DFT results

bcc Fe (space group Im-3m), (001) surface, 7.0 Å film by optB88-vdW -> magnetization M 2.51 Bohr magnetons per atom
orthorhombic MnP (space group Pnma), (001) surface, 11.7 Å film by r²SCAN -> magnetization M 1.13 Bohr magnetons per atom
LuFeAlO<sub>4</sub> (space group Cm, #8) by AM05 -> magnetization M 0.57 Bohr magnetons per atom
CoCu<sub>2</sub> (space group I4/mmm, #139), (001) facet, 22.0-Å-thick slab by GGA-PBEsol -> magnetization M 0.55 Bohr magnetons per atom
B2 CoFe (space group Pm-3m), (110) surface, 7.9 Å film by DFT-LDA -> magnetization M 2.20 Bohr magnetons per atom
CrReO<sub>4</sub> (space group P-43m, #215) by GGA-PBEsol -> magnetization M 0.79 Bohr magnetons per atom
Ni<sub>2</sub>Cu<sub>5</sub> (space group R-3m, #166), (11-20) facet, 5.1-Å-thick slab by GGA-PBE -> magnetization M 0.12 Bohr magnetons per atom
monoclinic CrCl<sub>3</sub> by rev-vdW-DF2 -> magnetization M 0.75 Bohr magnetons per atom; vs experiment: CrCl3 (R-3): saturation moment per atom 0.72 μB (in a saturating field, magnetometry)